Calculated properties

Q: What does r2SCAN meta-GGA give for LaVO4 (space group P21/c)?
A: The average volume per atom is 14 Å³/atom.
In the lab, LaVO4 (P21/c) shows a volume of 13.90 Å³/atom (293 K, diffraction).

Q: What does r2SCAN meta-GGA give for Th2Si(P2O7)3 (space group P-3c1)?
A: The average volume per atom is 15 Å³/atom.

Q: What does DFT (PBEsol) give for BaZnSb2 (barium zinc antimonide) (space group P21/m)?
A: The average volume per atom is 29 Å³/atom.

Q: What does r2SCAN meta-GGA give for intermetallic SrNiCd2 (space group Cmcm)?
A: The average volume per atom is 23 Å³/atom.

Task: estimate the r²SCAN+rVV10 result for In2TeSe2 (space group I41md).
Answer: average volume per atom 34 Å³/atom

Q: What does r²SCAN+rVV10 give for Y2BiAs (yttrium bismuth arsenide) (space group R-3m)?
A: The average volume per atom is 28 Å³/atom.

Task: estimate the r2SCAN meta-GGA result for ZrTaN3 (space group C2/m).
Answer: average volume per atom 13 Å³/atom

Task: estimate the r2SCAN meta-GGA result for Na2Pd2O3 (sodium palladium oxide) (space group Imm2).
Answer: average volume per atom 15 Å³/atom

Task: estimate the r2SCAN meta-GGA result for Sr(N3)2 (space group I41/amd).
Answer: average volume per atom 16 Å³/atom

Task: estimate the r²SCAN+rVV10 result for Na2AgAsCl6 (space group R3).
Answer: average volume per atom 24 Å³/atom

Q: What does r2SCAN meta-GGA give for CsLa2CuTeS3 (space group Cmcm)?
A: The average volume per atom is 30 Å³/atom.

Task: estimate the DFT (PBEsol) result for intermetallic Sc5Ga3 (space group P63/mcm).
Answer: average volume per atom 20 Å³/atom

Task: estimate the r2SCAN meta-GGA result for GaGe3Si6 (space group I-4m2) (no spin).
Answer: average volume per atom 21 Å³/atom

Q: What does r2SCAN meta-GGA give for NiGaSb (space group F-43m)?
A: The average volume per atom is 18 Å³/atom.

Q: What does DFT (PBEsol) give for monazite-type bismuth orthophosphate?
A: The average volume per atom is 12 Å³/atom.
Measurements on BiPO4 (P21/m) find a volume of 13.44 Å³/atom (diffraction).

Task: estimate the DFT (PBE) result for Na4SnSb3 (sodium tin antimonide) (space group Pmm2).
Answer: average volume per atom 27 Å³/atom

Q: What does r2SCAN meta-GGA give for Lu5Si3 (lutetium silicide) (space group P63/mcm)?
A: The average volume per atom is 22 Å³/atom.
In the lab, Lu5Si3 (P63/mcm) shows a volume of 22.35 Å³/atom (diffraction).

Task: estimate the r²SCAN+rVV10 result for Pb2SI2 (space group R-3m).
Answer: average volume per atom 35 Å³/atom

Q: What does r²SCAN+rVV10 give for Th3Ni3Sb4 (thorium nickel antimonide) (space group I-43d)?
A: The average volume per atom is 22 Å³/atom.

Q: What does r2SCAN meta-GGA give for intermetallic Li9Hg (space group P4/mmm)?
A: The average volume per atom is 20 Å³/atom.

Q: What does r2SCAN meta-GGA give for intermetallic Sc2Ga5Sn (space group P4/mmm)?
A: The average volume per atom is 18 Å³/atom.

Task: estimate the r2SCAN meta-GGA result for Zr2NbVSb2 (space group P-4m2).
Answer: average volume per atom 20 Å³/atom

Q: What does r2SCAN meta-GGA give for InGaO3 (indium gallium oxide) (space group R-3)?
A: The average volume per atom is 11 Å³/atom.
When InGaO3 (P63/mmc) is measured, the volume is 11.42 Å³/atom (diffraction).

Task: estimate the r2SCAN meta-GGA result for Sr6GaGe (strontium gallium germanide) (space group Amm2).
Answer: average volume per atom 42 Å³/atom